DFT results

Q: What does r2SCAN give for tetragonal Cu2As (P4/nmm, tetragonal)?
A: The D(E) averaged from about 0.2 eV below to about 0.2 eV above EF is 0.318 states/eV per atom.

Task: estimate the PET-MAD-S 1.6+D3(BJ) (machine-learned potential) result for trigonal GaInSSe (P-3m1, trigonal) (under biaxial strain of +2.4% in the (0001) plane).
Answer: E_strain 8.862 meV atom⁻¹ and mean in-plane stress σ∥ (positive = tensile) 2.235 GPa

Task: estimate the LDA result for GeHf2C2Sn (P3m1).
Answer: ΔEf 0.14 eV/atom

Experimentally, ZnSiN2 (Pna21) has a refractive index of 2.205 (film, at 676.4 nm, along c, TE max guided mode, assumed to be n_z).
Q: What does PBE give for rhombohedral zinc silicon nitride (R3m, rhombohedral) (remark: doubtful)?
A: The direction-averaged optical dielectric constant is 6.369 and the directionally averaged long-wavelength refractive index is 2.524.

Experimentally, unstrained TiO2 (anatase, I41/amd) has a hole mass of 0.8 m_e.
Task: estimate the LDA result for orthorhombic titanium(IV) oxide (Pnma, orthorhombic) (under biaxial strain of -1.5% in the (001) plane).
Answer: harmonic mean of the directional hole effective masses 2.598 m0

Q: What does SevenNet-l3i5 (machine-learned potential) give for Y2Fe2AlSb (Amm2)?
A: The lowest zone-center optical phonon frequency (negative if imaginary) is 102.2 cm^-1.

Q: What does r2SCAN give for monoclinic Al3As2Sb (Pm, monoclinic)?
A: The electron effective mass is 0.33 m0.

Task: estimate the PBE+D3(BJ) result for monoclinic SnMgO2 (Pm, monoclinic) (at p = 5 GPa) (remark: doubtful).
Answer: harmonic mean of the directional hole effective masses 2.552 m0

Q: What does GFN1-xTB (tight binding) give for monoclinic W3NbS8 (Cm, monoclinic) (under uniaxial strain of -1% in the [010] direction)?
A: The volume is 16.5 Å³ per atom.

Q: What does PBE give for CaAl2Si2-type BaMg2As2 (P-3m1)?
A: The ΔEf is -0.95 eV/atom.

Task: estimate the PBE result for alpha-LiFeO2-type lithium indate (under uniaxial strain of -2% in the [001] direction).
Answer: E_strain 0.922 meV atom⁻¹ and uniaxial stress (tension positive) -1.319 GPa

Task: estimate the MACE-MPA-0 (machine-learned potential) result for trigonal SnGeSi2O8 (P3, trigonal) (under biaxial strain of +1.6% in the (0001) plane).
Answer: E_strain 1.701 meV atom⁻¹ and mean in-plane stress σ∥ (positive = tensile) 0.924 GPa

Q: What does PBE give for tetragonal SnC3 (P-4m2, tetragonal) (under uniaxial strain of +0.8% in the [001] direction)?
A: The volume is 10.4 Å³ per atom.

Q: What does PBEsol give for rhombohedral Mg2GeSiO6 (R3, rhombohedral)?
A: The calculated direct gap Eg,dir is 4.799 eV.

Q: What does HSE06 give for tetragonal MnMgS2 (P-4m2, tetragonal)?
A: The calculated VBM–CBM gap is 3.97 eV.

Task: estimate the SevenNet-l3i5 (machine-learned potential) result for GaAl3N4 (P-43m) (remark: without LO-TO splitting).
Answer: highest Γ-point phonon frequency 713 cm^-1

Experiment gives YNbO4 (C2/c) at ambient pressure a volume of 12.22 Å³/atom (diffraction).
Q: What does r2SCAN give for YNbO4 (P-4m2) (at 5 GPa)?
A: The volume is 11.2 Å³ per atom.

Task: estimate the MACE-MPA-0 (machine-learned potential) result for PbCsBrCl2 perovskite (P4/mmm, tetragonal) (under biaxial strain of -3% in the (100) plane).
Answer: E_strain 12.02 meV atom⁻¹ and mean in-plane stress σ∥ (positive = tensile) -1.715 GPa

Q: What does PBEsol give for tetragonal GaCuRuCr (P4mm, tetragonal) (at p = 12 GPa)?
A: The net spin moment is 0.00 Bohr magnetons per atom.

Task: estimate the r2SCAN result for monoclinic Ga2NAs (Cm, monoclinic).
Answer: D(E) averaged from about 0.4 eV below to about 0.4 eV above EF 0.042 states/eV per atom

Q: What does LDA give for orthorhombic Ir2Ni (Immm, orthorhombic)?
A: The volume is 12.8 Å³ per atom.

Q: What does PBE give for tetragonal Al2Ni9Pd (P4/mmm, tetragonal) (under biaxial strain of -3% in the (001) plane)?
A: The volume is 11.3 Å³ per atom.

Q: What does PET-OMAD-S (machine-learned potential) give for trigonal Al2GaBN4 (P3m1, trigonal)?
A: The volume is 9.6 Å³ per atom.

In experiments on Fe2Ti (P63/mmc), the volume is 12.89 Å³/atom (diffraction).
Task: estimate the PET-OMat-S (machine-learned potential) result for C14 Fe2Ti.
Answer: volume 12.7 Å³ per atom